potassium sulfide (K<sub>2</sub>S) [No. 225] (geometry from r2SCAN plus rVV10 nonlocal correlation) was studied in G₀W₀@r2SCAN, where its calculated band gap equals 4.4 eV. O'3-NaNiO2 [C2/m] was studied in rev-vdW-DF2, where its net magnetic moment equals 0.2 μB/atom. In the lab, BP (F-43m) shows an electronic permittivity of 8.2 (zinc-blende). c-boron phosphide was studied in r2SCAN0, where its electronic permittivity equals 8.12. When Li2Te (Fm-3m) is measured, the volume is 22.93 Å³/atom (diffraction). antifluorite lithium telluride was studied in SCAN, where its volume equals 23 Å³/atom. When Mo4Y2O15 (P21/c) is measured, the volume is 15.79 Å³/atom (293 K, diffraction). Mo<sub>4</sub>Y<sub>2</sub>O<sub>15</sub> [No. 14] was studied in r2SCANh, where its volume equals 16 Å³/atom. When BaV2O8Se (Pnma) is measured, the band gap is 2.13 eV (powder, UV-vis diffuse reflectance). BaV<sub>2</sub>O<sub>8</sub>Se [No. 62] was studied in revPBE (remark: it relaxed far from the starting structure), where its calculated least direct gap equals 1.91 eV. In experiments on SrCl2 (Fm-3m), the refractive index is 1.6. fluorite-type SrCl2 [Fm-3m] (on the r2SCAN+rVV10 structure) was studied in DFT-PBEsol (remark: on the structure from r²SCAN+rVV10, of the electrons alone, at long wavelengths), where its refractive index equals 1.73 and its birefringence equals 0.000. CsCl-type CuY was studied in vdW-DF2, where its volume equals 22 Å³/atom. When Mg2Sn (Fm-3m) is measured, the C44 is 36.6 GPa. Within vdW-DF-cx, antifluorite magnesium stannide is found to have an elastic constant C33 of 77.7 GPa, an elastic constant C44 of 34.0 GPa and an elastic constant C66 of 34.0 GPa. Experimentally, Zn2GeO4 (R-3) has a band gap of 4.68 eV. willemite-type zinc germanate (at the r²SCAN equilibrium geometry) was studied in HISS, where its calculated band gap equals 5.1 eV. Experiment gives Cs4PbBr6 (R-3c) an optical gap of 3.6 eV (powder, 295 K, diffuse reflectance). Within DFT-HSE06, rhombohedral tetracesium lead hexabromide (geometry from r2SCAN plus rVV10 nonlocal correlation) is found to have a calculated band gap of 4.7 eV. Experiment gives MgCr2O4 (Cmcm) a bulk modulus of 185.4 GPa (with its pressure derivative fixed at 4, by x-ray diffraction under pressure). Within DFT (LDA), CaTi2O4-type magnesium chromite is found to have a bulk modulus of 220 GPa. In experiments on Ho (P63/mmc), a = 3.578, c = 5.626 Å (hcp). hcp holmium [No. 194] was studied in BEEF-vdW, where its lattice constant a equals 3.592 Å and its lattice constant c equals 5.587 Å. When CsPbBr3 (Pnma) is measured, a = 5.874 Å (perovskite, on the paper's own axes). orthorhombic cesium lead bromide was studied in revTPSS, where its lattice constant a equals 8.504 Å, its lattice constant b equals 11.830 Å and its lattice constant c equals 8.164 Å. As measured, Rb2ZrF6 (P-3m1) has a = 6.16, c = 4.82 Å (X-ray diffraction). rubidium hexafluorozirconate (Rb<sub>2</sub>ZrF<sub>6</sub>) [No. 164] was studied in revTPSS, where its lattice constant a equals 6.219 Å and its lattice constant c equals 4.892 Å. Within HSE06+D3, rhombohedral cesium germanium bromide is found to have a volume of 34 Å³/atom. When YB2 (P6/mmm) is measured, the volume is 12.12 Å³/atom (diffraction). AlB2-type YB2 [P6/mmm] was studied in PET-OMATPES (a learned potential that was trained on r2SCAN), at its own relaxed structure and not DFT's, where its volume equals 12 Å³/atom. Measurements on RhSb3 (Im-3) find a formation enthalpy of -0.35 eV per atom (give or take 0.022, by direct synthesis calorimetry). skutterudite rhodium triantimonide was studied in r2SCAN-L, where its formation energy equals -0.4 eV/atom. CsCl-type FeTi was studied in revPBE+D3, where its net magnetic moment equals 0.0 μB/atom. Measurements on NiSe2 (Pa-3) find a = 5.96 Å (pyrite). pyrite-type nickel diselenide was studied in revPBE+D3 (remark: D3 may have made this false), where its lattice constant a equals 5.820 Å. Experimentally, CeO2 (Fm-3m) has a highest zone-centre phonon of 464 cm⁻¹ (cubic fluorite, ceramic, 300 K, Raman scattering). Within vdW-DF2, ceria (CeO2) [Fm-3m] (remark: without LO-TO splitting) is found to have a highest zone-center phonon frequency of 406 cm-1. Ru<sub>2</sub>Gd [No. 194] was studied in r2SCAN+D4, where its volume equals 18 Å³/atom. Within RPBE, BaCuB2O5 [C2] (remark: in its own antiferromagnetic order) is found to have a net magnetic moment of 0.0 μB/atom. Experimentally, IrS2 (Pnma) has an optical gap of 0.9 eV (300 K, direct). iridium disulfide (IrS<sub>2</sub>) [No. 62] was studied in PBE0, where its calculated band gap equals 2.1 eV. CeNiC2 [Amm2] was studied in vdW-DF-cx, where its isotropic shear modulus equals 66.6 GPa, its isotropic Young's modulus equals 176 GPa, its isotropic Poisson's ratio equals 0.324, its elastic constant C11 equals 201 GPa, its elastic constant C12 equals 86.2 GPa and its elastic constant C13 equals 123 GPa. rock-salt lanthanum monotelluride was studied in r2SCAN0, where its elastic constant C33 equals 153 GPa, its elastic constant C44 equals 8.3 GPa and its elastic constant C66 equals 8.3 GPa. Experimentally, Cu2BaGeS4 (P31) has a volume of 21.65 Å³/atom (diffraction). Cu<sub>2</sub>BaGeS<sub>4</sub> [No. 152] was studied in RPBE, where its volume equals 23 Å³/atom. In experiments on NaMgF3 (Pnma), the formation enthalpy is -1716 kJ/mol (298 K). Within r2SCAN+D3, orthorhombic perovskite sodium magnesium fluoride is found to have a formation energy of -3.5 eV/atom. When ZrSeS (alloy, P-3m1) is measured, the band gap is 1.32 eV (optical absorption). ZrSeS [No. 156] was studied in rVV10, where its calculated band gap equals 0.6 eV. Experimentally, CaCO3 (R-3c) has a static permittivity of 8 (calcite, typical rounded value, at MHz to GHz). Within PBE0, calcite calcium carbonate [No. 167] is found to have a static dielectric constant of 8. zirconium trisulfide (ZrS<sub>3</sub>) [No. 11] was studied in HSE06+D3 (remark: the highest of several in any direction), where its LO phonon at Γ equals 557 cm⁻¹. Within DFT-PBE, cotunnite-type CaH2 [Pnma] is found to have a calculated band gap of 3.0 eV.